Simulation summary

cubic MgScNiCu [#216], (110) surface plane, t_film = 6.6 Å by r2SCAN+rVV10 → density of states within about 0.2 eV of the Fermi energy 0.730 states/eV per atom
monoclinic Sr2UCu2S5 [#12], (010) surface plane, t_film = 3.9 Å by HSEsol → IP 4.96 eV
BaIr4In6 [I-42m] by PBEsol → mean atomic volume 22.1 Å³/atom
Ga7P2As2Sb3 [Cm], neutral Ga-on-As antisite (site 1 of 2), 42-atom cell, from the pure elements by MACE-MPA-0 (machine-learned potential) → ΔE_f 1.11 eV
hexagonal YNiZn4 [#187], Ga_Zn (8-fold site), 12.5% Ga substitution by r²SCAN → density of states within about 0.4 eV of the Fermi energy 0.463 states/eV per atom
monoclinic Ru2O5 [#15], S_O (site 2 of 3), substitution level 1/20 by r²SCAN → lattice parameter along the a axis 12.12 angstrom, b-axis lattice constant 4.719 angstrom, unit-cell parameter c 5.368 angstrom, average distance from the dopant site to its 2 nearest neighbors 1.897 angstrom, relative change in volume per atom 2.741 %
hexagonal HfPo [#194] by MS-PBEl → density of states within about 0.4 eV of the Fermi energy 0.428 states/eV per atom
triclinic InGa3Al3Sb7 [#1], neutral V_Sb (site 4 of 7), supercell size: 28 atoms, reference: pure elements by r²SCAN → ΔE_f 3.28 eV
monoclinic InGaN2 [#7], neutral H_i, supercell size: 32 atoms by HSE06 → theoretical largest energy gap near the Fermi level 1.460 eV, theoretical HOMO-LUMO energy gap ΔE_HL 0.000 eV; vs experiment: In0.5Ga0.5N (alloy, wurtzite, P63mc): band gap = 1.75 eV (film, 295 K, optical absorption)
tetragonal Hf3ZrRh2 [#123], neutral Zr_Hf (13-fold site), supercell size: 24 atoms, reference: pure elements by vdW-DF3-opt1 (remark: doubtful: it includes the strain energy of another functional's geometry) → ΔE_f 0.03 eV
monoclinic Mg2Zn2STe3 [#6] by HSE06 → theoretical largest energy gap near the Fermi level 2.328 eV, theoretical HOMO-LUMO energy gap ΔE_HL 2.328 eV
monoclinic Rb4IrO4 [#12], (010) surface plane, t_film = 9.7 Å by HSE06 (remark: doubtful: two programs disagree under PBEsol) → theoretical VBM–CBM gap 1.52 eV
monoclinic Rb2TeBrCl3I2 [#8] by AM05 (remark: doubtful) → CBM effective mass 0.64 m_e
In3Ga2Sb5 [Cm], neutral O interstitial, 30-atom cell, from the pure elements by r²SCAN → ΔE_f -1.52 eV
hexagonal LaAu5 [#191], Ba_La, substitution level 1/6 by HSE06 (remark: doubtful: it includes the strain energy of another functional's geometry) → substitution energy 0.29 eV
Mg2Sc2Ir4B [I4/mmm], (101) surface, 4.7 Å film by HSE12s (remark: doubtful: it includes the strain energy of another functional's geometry) → surface energy σ 1.80 J m⁻²
monoclinic Pb3SnSe4 [#12], (010) surface plane, t_film = 8.6 Å by r²SCAN → IP 4.64 eV
Ta2Nb [I4/mmm], (100) surface, 9.8 Å film by r2SCAN+SOC → density of states within about 0.2 eV of the Fermi energy 0.824 states/eV per atom
monoclinic Na6CdGe2 [#12], (010) surface plane, t_film = 7.8 Å by r²SCAN → surface energy σ 0.49 J m⁻²
trigonal Ca2MgCu2 [#164], neutral H_i, supercell size: 30 atoms by v2-sregTM → density of states within about 0.4 eV of the Fermi energy 0.644 states/eV per atom
gamma-Fe, Au_Fe, substitution level 1/27 by PBEsol+DMFT → largest long-lived d-shell local moment in the paramagnetic state 1.769 μ_B, largest instantaneous d-shell magnetic moment 2.401 μ_B
monoclinic Nb2WMo6 [#12], (001) surface plane, t_film = 9.8 Å by WC → density of states within about 0.2 eV of the Fermi energy 0.832 states/eV per atom
rhombohedral La2YSc [#160], (11-20) surface plane, t_film = 5.3 Å by HSE06 → theoretical VBM–CBM gap 0.00 eV
La2Ag2SiSn [P3m1], neutral N interstitial, 24-atom cell, from the pure elements by r²SCAN (remark: doubtful: it includes the strain energy of another functional's geometry) → ΔE_f -1.15 eV